Simulation summary

crystal & space group & system & functional & remark & result & experimental value \\
\hline
Mn$_{2}$AsPS$_{6}$ & - & two-dimensional (2D) nanosheet, in-plane ε$_{xx}$ = ε$_{yy}$ = +6% & SCAN & - & largest single-site spin moment (m$_{max}$) 4.130 Bohr magnetons & - \\
VLi$_{3}$O$_{4}$ & Pmn2$_{1}$ & - & MACE-MPA-0 (machine-learned potential) & - & atomic volume 11.2 Å3/atom & volume = 10.65 Å³/atom (diffraction) \\
27R-SiC & - & +1% (0001) biaxial strain & r2SCAN meta-GGA & - & lattice strain perpendicular to the (0001) planes -0.168 % & - \\
Pd2Pt2SeSTe2 & P3m1 & on the lattice of Pd2Ni2SeSTe2 & DFT (PBE) & - & mean NN distance 2.622 Å; ⟨d⟩ from the Pt site to its 8 NNs 2.656 Å & - \\
In3AlGa2Se6 & - & sheet & HSE06@PBE & - & calculated bandgap 2.58 eV & - \\
Zn$_{2}$CdMgO$_{4}$ & Pm & +2% (100) biaxial strain & DFT (PBE) & - & distance from Zn to its farthest first-shell neighbor 2.032 Å; lattice strain perpendicular to the (100) planes -3.192 % & - \\
CdY & Pm$\bar{3}$m & - & DFT (PBEsol) & - & density of states within about 0.2 eV of the Fermi energy 1.182 states/eV per atom; mean magnitude of the group velocity on the Fermi surface 2.893 10⁵ m/s & - \\
LaPtSb & P-6m2 & - & r2SCAN meta-GGA & - & formation energy per atom -1.33 eV atom⁻¹ & - \\
Mo$_{4}$S$_{3}$Se$_{3}$Te$_{2}$ & P3m1 & - & PBE+D3(BJ) & - & atomic volume 19.7 Å3/atom & - \\
fcc Li & - & - & PET-OMat-S (machine-learned potential) & - & incompressibility 15 GPa & Li (Im-3m): bulk modulus = 11.6 GPa (experimental value quoted from Kittel's table) \\
InSc$_{2}$YN$_{4}$ & I$\bar{4}$m2 & +2% (001) biaxial strain & DFT (PBE) & - & unit cell dimension a 4.773 Å; unit cell dimension c 9.213 Å; mass density 5.534 g/cm³; mean NN distance 2.257 Å; shortest Y nearest-neighbour distance 2.384 Å; distance from Y to its farthest first-shell neighbor 2.388 Å & - \\
WTl$_{8}$SSe$_{6}$ & P3m1 & - & rVV10 & - & formation energy per atom 0.11 eV atom⁻¹ & - \\
NbS$_{2}$ & - & two-dimensional (2D) nanosheet & DFT (PBEsol) & without LO-TO splitting & top zone-centre optical mode 390 1/cm & - \\
Cd2SeTe & P3m1 & - & LDA (VWN) & - & calculated bandgap 0.00 eV & - \\
LiNa$_{3}$S$_{4}$ & P$\bar{3}$m1 & biaxially strained by +2.4% in the (0001) plane, cell otherwise fixed & DFT-LDA & doubtful & harmonic mean of the directional hole effective masses 1.244 m₀ & - \\
ZrMo3Te8 & Pm & +1.2% uniaxial strain along [001] & rVV10 & - & density of states within about 0.4 eV of the Fermi energy 0.535 states/eV per atom; E$_{strained}$ − E$_{unstrained}$ 0.420 meV per atom; applied uniaxial stress (σ > 0 for tension) 0.364 GPa & - \\